Computed values

When CSe2 (carbon diselenide) (R-3c, No. 167) is calculated with r2SCAN+D3(BJ), the density is 3.195 g/cm³, the mean distance to the nearest neighbour is 1.691 Å, the lattice constant a is 12.43 Å, the lattice constant c is 15.85 Å and the mean distance from the Se site to its first shell of neighbours is 1.691 Å.
When Pt5Si3 (Pbam, No. 55) is calculated with PET-OMAD-S (machine-learned potential), the energy of formation is -0.58 eV/atom.
We ran HSE06 hybrid DFT on Cd7SSe5Te (R3m) and found that its calculated band gap is 0.00 eV.
When CdSnS (P3m1) (+2.4% biaxial strain in the (0001) plane) is calculated with CHGNet 0.3.0 (machine-learned potential), the energy relative to the unstrained cell is 1.914 meV/atom and the mean in-plane stress, positive in tension is 0.481 GPa.
We ran GGA-PBEsol on MnCo2B4 (Immm, No. 71) (remark: without LO-TO splitting) and found that its top optical phonon is 927 cm-1.
We ran r2SCAN meta-GGA on W2ReS6 (P-6m2, No. 187) and found that its calculated band gap is 0.00 eV.
When LaAgTiO4 (P4/nmm, No. 129) (3 GPa) is calculated with GGA-PBEsol, the volume is 12.7 Å³/atom. When LaAgTiO4 (P4/nmm) at ambient pressure is measured, the volume is 13.31 Å³/atom (diffraction).
When B6P (boron subphosphide) (R-3m, No. 166) is calculated with GGA-PBEsol, the lowest optical phonon at the zone centre (negative if imaginary) is 324.2 cm⁻¹, the mean electronic relative permittivity is 7.626, the long-wavelength refractive index (mean over directions) is 2.762 and the birefringence (extraordinary less ordinary index) is 0.001. In experiments on it, the refractive index is 2.8 (at 589 nm, in the basal plane, 300 K).